Computed values

According to PET-OMat-S+D3(BJ) (machine-learned potential), MgCdZn$_3$Se$_5$ (#160) has a bulk modulus of 56 GPa.

According to rev-vdW-DF2, bismuth sulfide chloride (BiSCl) (#156) (remark: without LO-TO splitting) has a highest zone-center phonon frequency of 260 cm-1.

At the DFT (PBEsol) level, GeSiO4 (Cmmm) shows a static dielectric constant of 13.

According to vdW-DF-cx, boron monosulfide (BS) (#160) has a volume of 14 Å³/atom.

According to DFT (PBEsol), aluminum antimonide (AlSb) (#216) (+2% [110] uniaxial strain, lateral dimensions fixed) has a lowest optical phonon at the zone centre (negative if imaginary) of 302.1 cm⁻¹.

At the DFT (PBEsol) level, MgYPtGe$_2$ (#119) shows a calculated band gap of 0.0 eV.

At the r2SCAN+SOC level, orthorhombic nickel germanide ((010)-plane biaxial strain: +1.6%) shows a density of states within about 0.2 eV of the Fermi level of 0.318 states/eV per atom, an energy relative to the unstrained cell of 2.999 meV/atom and a mean in-plane stress, positive in tension of 2.368 GPa.

At the MGGAC level, Ge2P2Te5 (P-3m1) (remark: doubtful: the gap is so narrow that the bands may be crossed or inverted) shows a calculated band gap of 0.1 eV.

According to hybrid DFT (HSE06), LaAgPt$_2$Zn$_2$ (#66) has a volume of 19 Å³/atom.

According to hybrid DFT (HSE06), Sc$_3$CoPd$_2$Ag$_3$Zn$_3$ (#44) has a calculated band gap of 0.0 eV.

According to DFT (r2SCAN), SrNiMn$_2$ (#160) (remark: not the ground state) has a density of states within about 0.2 eV of the Fermi level of 0.473 states/eV per atom, a mean Fermi velocity of 4.351 10⁵ m/s, a spin polarisation near the Fermi level of -11.81 % and a largest spin moment on one atom of 4.032 μB.

At the DFT (PBEsol) level, orthorhombic tungsten monoboride (-2.4% axial strain in the [010] direction) (remark: without LO-TO splitting) shows a highest zone-center phonon frequency of 646 cm-1.

According to DFT (PBEsol), Hf$_2$AuC (#160) has a bulk modulus of 169 GPa.

At the hybrid DFT (HSE06) level, MgAl$_2$SiO$_6$ (#148) shows a calculated band gap of 7.7 eV.

At the BEEF-vdW level, L12 CrPt$_3$ ((001)-plane biaxial strain: -1.5%) shows a volume of 15 Å³/atom. Measurements on unstrained CrPt3 (Pm-3m) find a volume of 14.52 Å³/atom (diffraction).

According to PBEsol+SOC, YPd$_2$Al$_3$ (#191) ((10$\bar{1}$0)-plane biaxial strain: +1.5%) has a calculated band gap of 0.0 eV.

At the DFT-LDA level, TaSbO$_5$ (#129) (remark: doubtful: it includes the strain energy of another functional's geometry) shows a formation energy of -2.3 eV/atom.

At the DFT-LDA level, In2Al2AsSb3 (P-4m2) shows a calculated smallest direct gap of 0.375 eV.

According to DD-RSH-CAM, thorium oxide (ThO$_2$) (#225) (at p = 9 GPa) has a calculated band gap of 7.3 eV. Experiment gives ThO2 (Fm-3m) at ambient pressure a band gap of 5.75 eV.

According to HSE12, ZrWSe$_3$Te (#156) (remark: doubtful: a label or description may not fit the structure that was computed) has a calculated band gap of 0.0 eV.

According to MS2, Ni$_6$InSb (#187) has a calculated band gap of 0.0 eV.

At the AM05 level, KLuO$_2$ (#194) (applied [1$\bar{1}$00]–[11$\bar{2}$0] shear of +6.75%) shows an energy relative to the unstrained cell of 16.48 meV/atom and a shear stress of 5.136 GPa.

According to GLLB-SC, tialite (aluminium titanate) (+1% axial strain in the [001] direction) has a calculated band gap of 5.2 eV.

At the vdW-DF-cx level, tetragonal zircon bismuth orthovanadate (#141) ((001)-plane biaxial strain: +0.75%) shows a volume of 15 Å³/atom. Experiment gives unstrained BiVO4 (I41/amd) a volume of 14.63 Å³/atom (diffraction).

At the PET-MAD-S 1.6 (machine-learned potential) level, MgHg$_2$Zn$_2$S$_5$ (#160) shows a lowest optical phonon at the zone centre (negative if imaginary) of 20.04 cm⁻¹, a mean lattice thermal conductivity at 300 K of 1.736 W/(m K), a lattice thermal conductivity across the c axis at 300 K of 2.349 W/(m K), a lattice thermal conductivity along the c axis at 300 K of 0.512 W/(m K) and a mean lattice thermal conductivity at 300 K with a single isotope of each element of 1.787 W/(m K).

According to DFT (PBEsol), TiCuGaAl (#47) has a phonon-limited resistivity at 300 K of 12 μΩ cm.

According to PET-OMAD-S (machine-learned potential), ZnLa$_2$N$_2$ (#139) has a volume of 18 Å³/atom.

At the LAK level, TiFeNiAl (#216) ((001)-plane biaxial strain: +4.5%) shows a calculated band gap of 0.0 eV.

At the DFT (PBEsol) level, LaCo$_2$Ag (#123) shows a density of 9.305 g/cm³, a mean distance to the nearest neighbour of 2.791 Å, a lattice constant a of 4.221 Å, a lattice constant c of 3.651 Å and a mean distance from the La site to its 12 nearest neighbours of 2.856 Å.

According to r2SCAN+rVV10, ordered Mo$_{0.5}$W$_{0.5}$Te$_2$ (#25) has a density of 7.729 g/cm³, a mean distance to the nearest neighbour of 2.720 Å, a mean distance from Mo to its 6 nearest neighbours of 2.720 Å and a mean distance from W to its 6 nearest neighbours of 2.721 Å.

At the WC level, ScMo$_5$ (#12) (+1.5% (001) biaxial strain, out-of-plane dimension fixed) shows a density of states within about 0.2 eV of the Fermi level of 0.696 states/eV per atom, an energy relative to the unstrained cell of 11.41 meV/atom and a mean in-plane stress, positive in tension of 7.318 GPa.

At the PET-OMat-S (machine-learned potential) level, RuCoNi$_2$Si$_8$ (#123) shows a formation energy of -0.4 eV/atom.